Simulation summary

PBE0 gives KTaO3 [Pm-3m] a calculated band gap of 4.26 eV. When it is measured, the band gap is 3.5 eV (perovskite).

PBE gives ordered GaP0.25As0.75 [No. 160] a calculated band gap of 0.41 eV. In experiments on GaP0.25As0.75 (alloy, F-43m), the band gap is 1.72 eV (film, photoluminescence).

PBE0 gives antifluorite Rb2Se [Fm-3m] a calculated band gap of 3.57 eV.

HSE06@PBE predicts that a sheet of BiSbS3 (+2.4% biaxial strain in its plane) has a calculated band gap of 1.18 eV.